As2Ge3P4Si3, sheet, +1% in-plane biaxial strain by DFT-PBEsol -> theoretical band gap E_g 1.54 eV
PbCdSeTe (space group Amm2), at 2 GPa by SevenNet-l3i5 (machine-learned potential) -> atomic volume 29.2 A^3/atom
CoNiO2 (space group R-3m), (11-20) biaxial strain, ε = -2.4% by SevenNet-l3i5 (machine-learned potential) (remark: doubtful: it relaxed to a cell whose proportions differ from the given one's by over 8%) -> atomic volume 9.5 A^3/atom
Hf2ZrTiSe8 (space group I-42m) by DFT-PBEsol -> atomic volume 22.9 A^3/atom
Hg4SeTe4Zn (space group I-4) by DFT-r2SCAN -> enthalpy of formation -0.27 eV/atom
SnZnSe2 (space group P-6m2) by PET-MAD-S 1.6 (machine-learned potential) (remark: doubtful: it includes the strain energy of another functional's geometry) -> enthalpy of formation -0.48 eV/atom
CrNi3Tl2Se4 (space group P-4m2), +0.5% uniaxial strain along [001] by DFT-PBE -> lattice parameter a 3.912 Å, unit cell dimension c 14.17 Å, mass density 7.295 g/cc, mean nearest-neighbor separation 2.581 Å, min. Cr–1NN distance 2.422 Å, longest Cr bond length in the first coordination shell 2.766 Å
NbP2Ta (space group P3m1) by DFT-PBE -> mass density 8.429 g/cc, mean nearest-neighbor separation 2.490 Å, lattice parameter a 3.596 Å, unit cell dimension c 17.72 Å, mean bond length between the P site and its 6 nearest neighbours 2.552 Å
AlBNSb (space group R3m), at a pressure of 4 GPa by PET-OMat-S (machine-learned potential) -> atomic volume 13.4 A^3/atom
fcc copper by revPBE -> atomic volume 12.2 A^3/atom; vs measured: volume 11.81 Å³/atom (diffraction)
SbVN2Cl2, sheet, -1.6% biaxial strain in its plane by DFT-PBEsol -> mean nearest-neighbor separation 2.233 Å, thickness excluding van der Waals radii 6.326 Å, min. Cl–1NN distance 2.586 Å, longest Cl bond length in the first coordination shell 2.834 Å
spinel trinickel tetrasulfide by DFT-r2SCAN -> atomic volume 14.8 A^3/atom; vs measured: volume 16.05 Å³/atom (diffraction)